Calculated properties

- reidite (ZrSiO4) in I41/a, #88, +2.4% biaxial strain parallel to (001), zero out-of-plane strain: HSE06 (remark: without LO-TO splitting) highest optical phonon frequency at Γ 834 cm-1; vs experiment: unstrained ZrSiO4 (I41/a): highest zone-centre phonon 887 cm⁻¹ (298 K, Raman)
- cubic BaF2: r2SCAN density ρ 4.918 g/cm3, mean distance to the closest neighbouring atom 2.679 Å, cell parameter a 6.187 Å, average distance between Ba and its 8 nearest neighbours 2.679 Å; vs experiment: density 4.89 g/cm³ (fluorite, single crystal), a = 6.2 Å (cubic, 300 K)
- In5Al2As5Bi2 in R3m, #160: PET-MAD-S 1.6 (machine-learned potential) elastic constant C44 21.73 GPa, Voigt-Reuss-Hill Poisson ratio ν_VRH 0.299, speed of sound (longitudinal, polycrystalline) 3.815 km/s, transverse elastic wave velocity in the polycrystal 2.043 km/s, Debye characteristic temperature from elastic data 220.3 K
- TiFeNiSi2 in I-4m2: r2SCAN+rVV10 mean atomic volume 12.7 A^3/atom
- MgGeP2 in I-42d, #122, under biaxial strain of -1% in the (100) plane: LDA energy relative to the unstrained structure 1.372 meV per atom, average of the two in-plane principal stresses (tension taken as positive) -1.007 GPa
- LiZrIrGe in F-43m, #216: HSE06 calculated electronic band gap 2.32 eV
- CsRbZnSe in F-43m, #216: r2SCAN static dielectric constant 19.0
- SrCaMgTeO6 in Cm: r2SCAN cell parameter a 9.578 Å, b 5.549 Å, c 5.578 Å, density ρ 5.156 g/cm3, mean distance to the closest neighbouring atom 2.035 Å, interaxial angle β in the conventional cell 125.3 degrees
- wurtzite-derived Mg2SbN3: r2SCAN static dielectric constant 8.9
- Sr2SnO4 in Cmce: r2SCAN static dielectric constant 17.8
- Ta5NbC2N4 in Amm2, #38: HSE06 (remark: doubtful: it includes the strain energy of another functional's geometry) E_form -1.01 eV/atom
- ordered Sn0.25Si0.25Ge0.5 in P3m1, #156, under 3 GPa pressure: r2SCAN cell parameter a 4.050 Å, c 6.737 Å, density ρ 5.069 g/cm3, mean distance to the closest neighbouring atom 2.465 Å, shortest Ge nearest-neighbour distance 2.433 Å, longest center-to-vertex distance in the Ge coordination polyhedron 2.544 Å
- Sr2BiNbO6 in C2/m: MACE-MPA-0 (machine-learned potential) E_form -2.59 eV/atom
- Y3SiC in Pm-3m: MACE-MPA-0 (machine-learned potential) speed of sound (longitudinal, polycrystalline) 6.066 km/s, transverse elastic wave velocity in the polycrystal 3.558 km/s, Debye characteristic temperature from elastic data 418.3 K
- ZrTaB4 in Immm: PET-MAD-S 1.6 (machine-learned potential) G_Hill 206.2 GPa, Hill Young's modulus E_H 468.1 GPa, Voigt-Reuss-Hill Poisson ratio ν_VRH 0.135, speed of sound (longitudinal, polycrystalline) 7.348 km/s, transverse elastic wave velocity in the polycrystal 4.774 km/s, Debye characteristic temperature from elastic data 732.2 K
- GeSi5C5Sn in P3m1, #156: PET-MAD-S 1.6 (machine-learned potential) elastic constant C44 94.75 GPa, Voigt-Reuss-Hill Poisson ratio ν_VRH 0.242, calculated Vickers hardness (empirical relation) 15.91 GPa, speed of sound (longitudinal, polycrystalline) 8.503 km/s, transverse elastic wave velocity in the polycrystal 4.958 km/s, Debye characteristic temperature from elastic data 702.7 K